Computed values

Ti3InO [Cmcm], at p = 9 GPa
functional: PET-MAD-S 1.6 (machine-learned potential)
atomic volume: 14.0 Å^3/atom

Bi2O2Se [I4/mmm], -2.4% uniaxial strain along [100]
functional: r2SCAN
direction-averaged hole mass m_h (harmonic mean): 0.495 m0
E_strain: 4.533 meV atom⁻¹
σ_uniaxial (tensile > 0): -3.134 GPa
experiment: unstrained Bi2O2Se (I4/mmm): hole mass 2.41 m_e (single crystal, longitudinal, ARPES)

ScPbIO6 [P312]
functional: B3LYP
calculated energy gap: 3.64 eV

Ca4PbBi2O2 [Pmm2]
functional: r2SCAN
calculated energy gap: 0.84 eV